First-principles data

## Lu2AgCuSe4 (P2/m)
r²SCAN+rVV10 results
net magnetic moment μ: 0.00 Bohr magnetons per atom

## Cs4BaU3O12 (Im-3)
r2SCAN meta-GGA results
net magnetic moment μ: 0.00 Bohr magnetons per atom

## YCo2C2 (P63/mmc)
r2SCAN meta-GGA results
net magnetic moment μ: 0.00 Bohr magnetons per atom

## MgCoMnF6 (C2/m)
r²SCAN+U results
net magnetic moment μ: 0.56 Bohr magnetons per atom

## InAlF4 (P4/mbm)
r²SCAN+rVV10 results
net magnetic moment μ: 0.00 Bohr magnetons per atom

## pyrite-type palladium(II) fluoride
r2SCAN meta-GGA results
net magnetic moment μ: 0.00 Bohr magnetons per atom

## CuCo(TeO3)2 (P2_1/c)
r2SCAN meta-GGA results
net magnetic moment μ: 0.00 Bohr magnetons per atom

## La2ZnSi3 (P-6m2)
r2SCAN meta-GGA results
net magnetic moment μ: 0.00 Bohr magnetons per atom

## Na6BiSb (P4/nmm)
r²SCAN+rVV10 results
net magnetic moment μ: 0.00 Bohr magnetons per atom

## Mn3Co3Zn (R-3)
r2SCAN meta-GGA results
net magnetic moment μ: 1.91 Bohr magnetons per atom

## Rb9V2P4F5 (Cmme)
r2SCAN meta-GGA results
remark: the magnetic order is undecided
net magnetic moment μ: 0.10 Bohr magnetons per atom

## CuCoF6 (R-3)
HSE06 hybrid DFT results
net magnetic moment μ: 0.25 Bohr magnetons per atom

## KOs2O6 (P-31m)
r2SCAN meta-GGA results
net magnetic moment μ: 0.07 Bohr magnetons per atom

## EuMg2Bi2 (P-3m1)
DFT (PBE) results
net magnetic moment μ: 1.40 Bohr magnetons per atom
lab value: saturation moment per atom 1.36 μB (trigonal CaAl2Si2-type, single crystal, 2 K, SQUID magnetometry)

## LiBa2O2Br (P3m1)
r²SCAN+rVV10 results
net magnetic moment μ: 0.00 Bohr magnetons per atom

## vanadium tetrachloride (VCl4) (P2_1/c)
r²SCAN+U results
remark: the magnetic order is undecided
net magnetic moment μ: 0.20 Bohr magnetons per atom

## MnRhBi3 (Cmmm)
r²SCAN+rVV10 results
net magnetic moment μ: 0.00 Bohr magnetons per atom

## ScHSe (P6_3/mmc)
DFT (PBE) results
net magnetic moment μ: 0.00 Bohr magnetons per atom

## Rb2NaGaAs2 (Ibam)
rev-vdW-DF2 results
net magnetic moment μ: 0.00 Bohr magnetons per atom

## Ti3TaAl4 (I4/mmm)
DFT (PBE) results
net magnetic moment μ: 0.00 Bohr magnetons per atom

## SrAlPbH (P3m1)
r²SCANh results
net magnetic moment μ: 0.00 Bohr magnetons per atom

## Ba3Al3C16 (P6/mmm)
r²SCAN+rVV10 results
net magnetic moment μ: 0.00 Bohr magnetons per atom

## LuPaSe4 (P2/c)
r²SCAN+rVV10 results
net magnetic moment μ: 0.00 Bohr magnetons per atom

## BaSi2S5 (P-42_1c)
r2SCAN meta-GGA results
net magnetic moment μ: 0.00 Bohr magnetons per atom